Simulation summary

* intermetallic Co$_2$NiCu$_2$ (R-3m, No. 166): r²SCAN largest atomic magnetic moment 1.95 μ_B, μ_0M_s 0.00 T, absolute value of the spin polarization at E$_F$ 0.0 %, energy by which FM order is favored over the best competing order -8 meV per magnetic atom
* Sr$_7$Mn$_2$O$_{11}$ (strontium manganese oxide) (I4/mmm, No. 139): r²SCAN+U largest atomic magnetic moment 2.51 μ_B, μ_0M_s 0.00 T, energy by which FM order is favored over the best competing order -76 meV per magnetic atom
* NaFe$_2$O$_4$ (sodium iron oxide) (I-4, No. 82): r²SCAN+U largest atomic magnetic moment 3.67 μ_B, μ_0M_s 0.12 T, energy by which FM order is favored over the best competing order -182.3 meV per magnetic atom
* SrCuF$_6$ (strontium copper fluoride) (R-3m, No. 166): r²SCAN (remark: the magnetic order is undecided) largest atomic magnetic moment 0.66 μ_B, μ_0M_s 0.12 T, absolute value of the spin polarization at E$_F$ 100 %, energy by which FM order is favored over the best competing order 1 meV per magnetic atom
* Gd$_2$NiSi$_2$ (gadolinium nickel silicide) (Cmcm, No. 63): r²SCAN largest atomic magnetic moment 7.18 μ_B, μ_0M_s 1.71 T, absolute value of the spin polarization at E$_F$ 27 %, energy by which FM order is favored over the best competing order 6 meV per magnetic atom
* U$_3$B$_2$N$_2$ (P-6m2, No. 187): r²SCAN (remark: the magnetic order is undecided) largest atomic magnetic moment 1.65 μ_B, μ_0M_s 0.00 T, absolute value of the spin polarization at E$_F$ 0.0 %, energy by which FM order is favored over the best competing order -3.3 meV per magnetic atom
* VO(OH)$_2$ (C2/c, No. 15): r²SCAN+U (remark: the magnetic order is undecided) largest atomic magnetic moment 0.74 μ_B, μ_0M_s 0.23 T, energy by which FM order is favored over the best competing order 0.0 meV per magnetic atom
* NaCrS$_2$ (sodium chromium sulfide) (Fd-3m, No. 227): r²SCAN largest atomic magnetic moment 2.86 μ_B, μ_0M_s 0.50 T, energy by which FM order is favored over the best competing order 20 meV per magnetic atom [expt.: NaCrS2 (O3-type layered, rhombohedral, R-3m): ordered moment = 3 μB (for Cr, quoted experimental value)]